DFT results

r2SCAN predicts that triclinic Sr6GeRu3SbO18 (P1) has a V/N of 13 Å³ per atom.
r2SCAN+rVV10 predicts that hexagonal Ni2ZnAs2 (P-6m2) has a V/N of 14 Å³ per atom.
r2SCAN+rVV10 predicts that tetragonal Zn3O2Te (I4/mmm) has a V/N of 14 Å³ per atom.
r2SCAN+rVV10 predicts that orthorhombic BaGe2NbN5 (P2_12_12_1) has a V/N of 15 Å³ per atom.
r2SCAN+rVV10 predicts that trigonal Pt2IrO6 (P-31m) has a V/N of 11 Å³ per atom.
r2SCAN predicts that monoclinic K2Cd4MnO4(ClO4)(OH)8 (P2_1) has a V/N of 13 Å³ per atom.
r2SCAN gives monoclinic La2HfO4 (C2/m) a V/N of 18 Å³ per atom.
r2SCAN+rVV10 predicts that triclinic ZrAs2Se5 (P-1) has a V/N of 26 Å³ per atom.
r2SCAN predicts that tetragonal Ta6Re4Au (I4/mmm) has a V/N of 17 Å³ per atom.
r2SCAN gives tetragonal MnFe5B3 (P4/mbm) a V/N of 9 Å³ per atom.
r2SCAN gives trigonal Ni2CuC2 (P-3m1) a V/N of 9 Å³ per atom.
r2SCAN gives tetragonal PrAuSbAs (P4/nmm) a V/N of 24 Å³ per atom.
r2SCAN+rVV10 predicts that monoclinic Fe2HfSe4 (C2/m) has a V/N of 20 Å³ per atom.
r2SCAN predicts that monoclinic Zn2GeN2 (Pm) has a V/N of 12 Å³ per atom.
r2SCAN+U predicts that monoclinic NiV2O5 (C2/c) has a V/N of 10 Å³ per atom.
r2SCANh gives monoclinic niobium dioxide (C2/m) a V/N of 15 Å³ per atom. Experiment gives NbO2 (I41/a) a volume of 11.72 Å³/atom (diffraction).
r2SCAN gives orthorhombic Co2Sn2Ge (Pmma) a V/N of 18 Å³ per atom.
r2SCAN+rVV10 gives Sc7Zr2S11 (C2/m) a V/N of 19 Å³ per atom.
r2SCAN+U predicts that rhombohedral Y4Co3RuO14 (R-3m) has a V/N of 11 Å³ per atom.
r2SCAN+U+rVV10 gives monoclinic CoSn2O2F3 (P2_1/c) a V/N of 15 Å³ per atom.
r2SCAN+U+rVV10 predicts that cubic Fe4SiCl12F4 (F-43m) has a V/N of 23 Å³ per atom.
r2SCAN predicts that trigonal LaSc3InN5 (P3) has a V/N of 14 Å³ per atom.
r2SCAN gives monoclinic TlSnF3 (Cc) a V/N of 20 Å³ per atom.
r2SCAN+rVV10 gives triclinic MnZrSe3 (P-1) a V/N of 24 Å³ per atom.